According to PET-OMat-S (machine-learned potential), Y2FeZnC in P4/mmm has an atomic volume of 18.0 Å³/atom. According to DFT-PBEsol, wurtzite aluminium nitride in P63mc (under biaxial strain of -2.4% in the (10-10) plane) has an atomic volume of 10.1 Å³/atom. In experiments on unstrained AlN (P63mc), the volume is 10.43 Å³/atom (diffraction).